PrTeCl (No. 129) by SevenNet-0 (machine-learned potential) → volume 28.2 Å³/atom
intermetallic Ag2Ni (No. 164) by r²SCAN → volume 15.0 Å³/atom
C24H56BiI9N4 (No. 2) by GGA-PBEsol → volume 12.5 Å³/atom; vs measured: volume 12.49 Å³/atom (290 K, diffraction)
GaAl6NAs6 (Cm), -1.2% uniaxial strain along [100] by GGA-PBEsol → volume 20.4 Å³/atom